When InCu (P63/mmc) is calculated with BEEF-vdW, the V/N is 20.2 A^3/atom. When MgIr$_3$ (Imm2, No. 44) (-0.75% (001) biaxial strain) is calculated with vdW-DF-cx, the V/N is 14.3 A^3/atom. When CsBaP (P4/nmm, No. 129) is calculated with SCAN+rVV10, the V/N is 42.0 A^3/atom. When SiC (R3m) is measured, the volume is 10.33 Å³/atom (diffraction). When SiC (P3m1, No. 156) is calculated with WC, the V/N is 10.5 A^3/atom. We ran r²SCAN+SOC on Fr$_2$PdH$_6$ (Fm-3m, No. 225) (at 4 GPa) and found that its V/N is 17.5 A^3/atom. We ran HSE12 on Pt$_2$AgAu$_5$ (I4/mmm, No. 139) and found that its V/N is 16.9 A^3/atom. When NaMgAt$_3$ (P6$_3$/mmc, No. 194) (at 3 GPa) is calculated with GAM, the V/N is 38.2 A^3/atom. When MgLiCuSnS$_4$ (I-4, No. 82) is calculated with MACE-MPA-0 (machine-learned potential), the V/N is 21.7 A^3/atom. When Au3Rb2KCs3Cl3 (Cm, No. 8) is calculated with r2SCAN meta-GGA, the V/N is 41.2 A^3/atom. In the lab, unstrained Al4C3 (R-3m) shows a volume of 11.42 Å³/atom (diffraction). We ran r2SCAN meta-GGA on rhombohedral Al$_4$C$_3$ (+1% (10-10) biaxial strain) and found that its V/N is 11.6 A^3/atom. When PbCd$_5$Se$_6$ (R3, No. 146) is calculated with optPBE-vdW, the V/N is 31.7 A^3/atom. When Ni$_2$C (Pnnm, No. 58) is calculated with r2SCAN meta-GGA, the V/N is 9.3 A^3/atom. We ran PET-OMat-S (machine-learned potential) on SrCa5S2Se4 (C2/m) and found that its V/N is 26.2 A^3/atom. When Ga$_2$AlB$_2$Sb$_5$ (R3m, No. 160) is calculated with SCAN+rVV10, the V/N is 24.3 A^3/atom. We ran HSE12s on CaCoAuGe$_2$ (F222, No. 22) (remark: doubtful) and found that its V/N is 19.2 A^3/atom. We ran PET-OMat-S (machine-learned potential) on LiRuPdIn (F-43m, No. 216) and found that its V/N is 15.5 A^3/atom. When IrPdCuGa (F-43m, No. 216) (at 10 GPa) is calculated with PET-OMat-S (machine-learned potential), the V/N is 13.2 A^3/atom. When LuTiSbO$_6$ (P312, No. 149) is calculated with vdW-DF2, the V/N is 13.0 A^3/atom. When NbWSi$_2$C$_4$ (P3m1, No. 156) is calculated with MS-PBEl, the V/N is 11.9 A^3/atom. We ran HSE06 hybrid DFT on K$_2$ZrCl$_2$I$_4$ (C2/m, No. 12) and found that its V/N is 39.6 A^3/atom. We ran vdW-DF2 on BaB$_2$SnO$_6$ (R-3, No. 148) and found that its V/N is 13.7 A^3/atom. When Ti$_3$Ag$_5$ (Amm2, No. 38) is calculated with DFT (PBEsol), the V/N is 16.5 A^3/atom. We ran HSE06 hybrid DFT on Ni2Ga2Si (C2/m) and found that its V/N is 13.0 A^3/atom. When Sr$_2$LuBiO$_6$ (C2/m, No. 12) is calculated with r2SCAN meta-GGA, the V/N is 14.6 A^3/atom.